Computed values

Q: What does DFT (r2SCAN) give for triclinic cupric tungstate?
A: The lattice parameter a is 4.704 angstrom, the lattice constant b is 4.891 angstrom, the unit-cell edge length c is 5.861 angstrom, the crystallographic density Dx is 7.740 g/cc and the nearest-neighbor distance averaged over all atoms is 1.859 angstrom.
As measured, it has a = 4.709, b = 5.845, c = 4.884 Å (triclinic cuproscheelite, powder x-ray diffraction, on the paper's own axes) and a density of 7.5 g/cm³ (298 K).

Q: What does DFT (PBEsol) give for D022 Ni3Cr (remark: not the ground state)?
A: The calculated E_gap is 0.0 eV.

Task: estimate the DFT (PBE) result for MoV (space group Cmmm).
Answer: atomic volume 15 Å³/atom

Task: estimate the SevenNet-l3i5 (machine-learned potential) result for tritin tetranitride (Sn3N4) (space group P31c).
Answer: stiffness matrix element C44 39.27 GPa

Task: estimate the DFT (PBE) result for ordered AlTe0.25Se0.5S0.25 (space group Cm).
Answer: avg. 1NN shell distance (Al site) 3.301 angstrom

Q: What does DFT (PBE) give for Pb3Zn3SSe5 (space group P3m1) (remark: doubtful: it includes the strain energy of another functional's geometry)?
A: The enthalpy of formation is -0.5 eV atom⁻¹.

Q: What does MACE-MPA-0 (machine-learned potential) give for cubic tungstia?
A: The Hill-averaged shear modulus GH is 112.7 GPa, the modulus of elasticity (Hill average) is 286.3 GPa, the relative energy vs. the P4/ncc polymorph is 1.65 meV/atom, the Voigt-Reuss-Hill Poisson ratio ν_VRH is 0.271, the longitudinal sound speed in the polycrystalline material is 7.321 km s⁻¹ and the S-wave velocity of the polycrystalline material is 4.105 km s⁻¹.

Task: estimate the DFT (PBEsol) result for Ti2TaWN4 (space group P3m1).
Answer: lattice parameter a 2.878 angstrom, unit-cell edge length c 11.10 angstrom, crystallographic density Dx 10.78 g/cc, nearest-neighbor distance averaged over all atoms 2.137 angstrom, shortest center-to-vertex distance in the N coordination polyhedron 2.115 angstrom and longest center-to-vertex distance in the N coordination polyhedron 2.232 angstrom

Q: What does GFN1-xTB (tight binding) give for ordered Ge0.6Si0.4 (space group R3m) (biaxial ε∥ = +1.5%, (100) plane)?
A: The strain energy per atom is 4.820 meV/atom and the mean in-plane stress σ∥ (positive = tensile) is 2.132 GPa.

Q: What does GW (G0W0 from LDA) give for α-magnesium dihydride (space group P4_2/mnm)?
A: The calculated E_gap is 5.4 eV.

Q: What does SevenNet-0 (machine-learned potential) give for NiSi (space group Pmmn) (+2.4% biaxial strain in the (010) plane) (remark: doubtful: it relaxed to a cell whose proportions differ from the given one's by over 8%)?
A: The strain energy per atom is 4.457 meV/atom and the mean in-plane stress σ∥ (positive = tensile) is 2.489 GPa.

Q: What does DFT (PBE) give for ReTcB4 (space group C2/m) (-0.75% biaxial strain in the (001) plane)?
A: The DOS near EF (about ±0.4 eV) is 0.214 states/eV per atom.